Simulation summary

Calculations on cubic perovskite cesium lead bromide with PBEsol yield a m_e* of 0.19 m0.
With PBE, we obtain for BaSrZr2Se6 [P-6m2] an E_form of -1.55 eV atom⁻¹.
Calculations on ZrNiSi2 [Pmc21] with r²SCAN yield an atomic volume of 15.0 Å^3/atom.
Calculations on In6WO12 [No. 148] (+1% strain applied along the [11-20] axis) with PBEsol yield an atomic volume of 12.3 Å^3/atom. Measurements on unstrained In6WO12 (R-3) find a volume of 12.19 Å³/atom (diffraction).
Calculations on an ultrathin sheet of In2Ga2Se3Te (in-plane ε_xx = ε_yy = +3%) with PBEsol yield a strain-induced change in total energy of 11.14 meV/atom.
Calculations on TaReS2Te2 [No. 44] ((010) biaxial strain, ε = -1.5%) with PBEsol yield a near-Fermi-level density of states (DOS, window half-width ≈ 0.4 eV) of 0.484 states/eV per atom, a strain-induced change in total energy of 3.692 meV/atom and a half-trace of the in-plane stress tensor (compression negative) of -1.759 GPa.
With PET-MAD-S 1.6 (machine-learned potential), we obtain for Al4PAs2Sb [No. 6] a softest optical mode frequency at q = 0 (negative if unstable) of 72.02 cm^-1.
Calculations on Hf3Zr3AlSn [No. 148] with r²SCAN yield a cell parameter a of 7.854 Å, a lattice constant c of 19.25 Å, a ρ_calc of 9.254 g cm⁻³ and an average nearest-neighbor distance of 2.831 Å.
With BLYP, we obtain for NbTi2Mo3N6 [No. 156] a near-Fermi-level density of states (DOS, window half-width ≈ 0.4 eV) of 0.550 states/eV per atom.
Calculations on an ultrathin sheet of SnSe2 (tin diselenide) with optB88-vdW (remark: without LO-TO splitting) yield a highest-frequency Γ mode without LO–TO splitting of 249 cm^-1.
Calculations on TiN (titanium nitride) with PBEsol (remark: without LO-TO splitting) yield a highest-frequency Γ mode without LO–TO splitting of 535 cm^-1.
With CHGNet 0.3.0 (machine-learned potential), we obtain for SiGe [No. 8] (-1.2% strain applied along the [010] axis) a strain-induced change in total energy of 0.483 meV/atom and a uniaxial stress σ (positive in tension) of -0.545 GPa.
Calculations on Co [Im-3m] with PBE yield a ρ_calc of 8.868 g cm⁻³, an average nearest-neighbor distance of 2.429 Å, a cell parameter a of 2.805 Å and an average distance from the Co site to its 8 nearest neighbors of 2.429 Å. In the lab, Co (Im-3m) shows a = 2.827 Å (bcc). In the lab, Co (ε, hexagonal, P63/mmc) shows a density of 8.85 g/cm³.
With r²SCAN, we obtain for Na2PbPBr [No. 65] (remark: doubtful) a near-Fermi-level density of states (DOS, window half-width ≈ 0.2 eV) of 0.151 states/eV per atom.
With r²SCAN, we obtain for InBNAs [No. 160] a near-Fermi-level density of states (DOS, window half-width ≈ 0.2 eV) of 0.028 states/eV per atom.
Calculations on Mg3Cd5O8 [No. 156] with mBJ yield an orientationally averaged effective hole mass (harmonic average) of 1.467 m0.
With GFN1-xTB (tight binding), we obtain for Ge2Si3 [No. 160] (biaxially strained by +2.4% in the (0001) plane, cell otherwise fixed) a strain-induced change in total energy of 14.42 meV/atom and a half-trace of the in-plane stress tensor (compression negative) of 3.853 GPa.
With PBEsol, we obtain for FeCoNi2 [No. 25] ((100) biaxial strain, ε = +1.2%) a near-Fermi-level density of states (DOS, window half-width ≈ 0.4 eV) of 0.849 states/eV per atom, a spin polarization P close to the Fermi level of -48.56 %, a maximum spin magnetic moment on a single atom of 2.749 μB, a strain-induced change in total energy of 2.411 meV/atom and a half-trace of the in-plane stress tensor (compression negative) of 3.038 GPa.
Calculations on Pb4HgS4Se [No. 8] with PBE yield a m_e* of 0.23 m0.
With r²SCAN+rVV10, we obtain for HfTi2NbSi8 [No. 38] ((001) biaxial strain, ε = +3%) a near-Fermi-level density of states (DOS, window half-width ≈ 0.4 eV) of 0.325 states/eV per atom.
With PBE+D3(BJ), we obtain for SnPtS2Se2 [No. 6] a calculated band-gap energy of 0.26 eV.
Calculations on Zn3AsSb [No. 221] with SevenNet-0 (machine-learned potential) (remark: doubtful: the cell is unstable against strain in DFT) yield a second-order elastic constant C11 of 79.98 GPa, a second-order elastic constant C12 of 30.45 GPa and a second-order elastic constant C44 of -9.63 GPa.
Calculations on RbInZr2O6 [I-42m] (at 2 GPa) with revPBE (remark: without LO-TO splitting) yield a highest-frequency Γ mode without LO–TO splitting of 751 cm^-1.
Calculations on Ba3HfZr2O9 [No. 65] (+1.2% shear deformation between [100] and [001]) with PBEsol yield a strain-induced change in total energy of 0.583 meV/atom and a shear stress σ_s of 1.066 GPa.
Calculations on WMoO4 [No. 113] (using the WHfO4 cell parameters) with PBE yield a magnetization M of 0.03 μ_B/atom.
Calculations on Ba2HfPbO6 [P4/mmm] with SevenNet-l3i5 (machine-learned potential) yield an atomic volume of 15.6 Å^3/atom.
Calculations on RuPt [No. 123] ((001) biaxial strain, ε = +0.8%) with LDA yield a calculated band-gap energy of 0.00 eV.
With PBEsol, we obtain for PbTiO2Se [No. 99] an atomic volume of 17.4 Å^3/atom.
Calculations on GaN (gallium nitride) with PBE0 yield a calculated band-gap energy of 3.78 eV. When it is measured, the band gap is 3.39 eV (bulk).
With HSE06@PBE, we obtain for W4S7Te [Cm] (+1.6% uniaxial strain along [100]) a calculated band-gap energy of 1.31 eV.
With MEAM (force field), we obtain for FeCoNi [No. 44] (-1% strain applied along the [100] axis) an atomic volume of 11.3 Å^3/atom.
With GFN1-xTB (tight binding), we obtain for Ti2CN [No. 123] (at 6 GPa) a softest optical mode frequency at q = 0 (negative if unstable) of 233.3 cm^-1.